Computed values

Compound; Symmetry; Case; Method; Result; observed
hcp Cu; -; +1.5% biaxial strain in the (10-10) plane; GFN1-xTB (tight binding); average volume per atom 14.2 A^3/atom; unstrained Cu (Fm-3m): volume 11.49 Å³/atom (180 K, diffraction)
CuNi3; Pm-3m; -; EAM (force field); average volume per atom 11.1 A^3/atom; -
zircon-type LuVO4; I41/amd; -; DFT-PBEsol; "a 7.018 Å; c-axis lattice parameter 6.187 Å; density 6.320 g/cc; mean NN distance 1.798 Å"; a = 7.024, c = 6.232 Å (zircon type), density 6.266 g/cm³ (zircon-type, single crystal, 296 K, X-ray density, single-crystal X-ray diffraction)
MnPt3; Pm-3m; on the lattice of MnNi3; TPSS; calculated band gap 0.00 eV; -